Calculations on ordered Hf0.2Zr0.8O2 in I4/m (under biaxial strain of +1.5% in the (001) plane) with DFT-PBEsol yield a lattice strain perpendicular to the (001) planes of -0.552 %.

With DFT-PBEsol, we obtain for zincblende aluminum antimonide (biaxially strained by +4.5% in the (111) plane, cell otherwise fixed) a lowest Γ-point phonon frequency excluding acoustic modes (imaginary reported as negative) of 276.1 1/cm.

With DFT-PBE, we obtain for Na3GdBr6 in R3 (+1.5% [0001] uniaxial strain) a highest spin magnetic moment among all atomic sites of 6.765 μ_B, an E_strained − E_unstrained of 0.359 meV atom⁻¹ and a uniaxial stress (tension positive) of 0.260 GPa.

With PBE+D3(BJ), we obtain for ordered AlSe0.5S0.5 in P-3m1 a static εr of 8.3.

With DFT-PBE, we obtain for rutile FeF2 in P42/mnm (on the lattice of ZnF2) an average distance from each atom to its closest neighbor of 2.009 Å and an average nearest-neighbor distance at the 6-coordinate Fe site of 2.072 Å.

Calculations on Mg3CdZn2O6 in Cm (under biaxial strain of +1% in the (001) plane) with DFT-PBE yield a largest O–ligand distance in the first coordination shell of 2.218 Å and a lattice strain perpendicular to the (001) planes of -1.101 %.

Calculations on L12 AuCu3 in Pm-3m (-1.6% biaxial strain in the (001) plane) with DFT-PBEsol (remark: doubtful) yield an avg. Fermi velocity vF of 8.138 10⁵ m/s.

With MS2, we obtain for fcc Ir in Fm-3m (at 5 GPa) a cell volume per atom of 13.8 Å³ per atom. Measurements on Ir (Fm-3m) at ambient pressure find a volume of 14.15 Å³/atom (diffraction).

Calculations on FeNi5 in P-3m1 (-2.4% [0001] uniaxial strain) with EAM (force field) yield an E_strained − E_unstrained of 5.972 meV atom⁻¹ and a uniaxial stress (tension positive) of -7.289 GPa.

Calculations on Ca3AsBr3 in Pm-3m (on the lattice of Ca3AsCl3) with DFT (LDA) yield a calculated lowest direct band-gap energy E_dir of 1.279 eV.

With DFT (LDA), we obtain for Ba2SnTiO6 in Amm2 an electron effective mass of 0.38 m_0.

Calculations on TaVH in Cm (under biaxial strain of +1% in the (001) plane) with DFT-PBEsol yield a lattice parameter along the a axis of 4.648 Å, a length of lattice vector b of 3.254 Å, a c-axis lattice parameter of 4.410 Å, a density ρ of 11.60 g/cm^3, an average distance from each atom to its closest neighbor of 1.833 Å and a shortest H–neighbor distance in the first coordination shell of 1.769 Å.

Calculations on LN-type zinc metastannate with DFT-PBEsol yield a calculated energy gap of 1.25 eV. When ZnSnO3 (R3c) is measured, the band gap is 3.4 eV.

Calculations on ZrN in P63/mmc (+2.25% biaxial strain in the (10-10) plane) with revPBE (remark: doubtful) yield an avg. Fermi velocity vF of 4.470 10⁵ m/s.

Calculations on KCrAs2O7 in C2 with DFT-PBE yield an electron effective mass of 0.71 m_0.

Calculations on antifluorite Rb2Se in Fm-3m with DFT-PBE yield a calculated energy gap of 1.79 eV.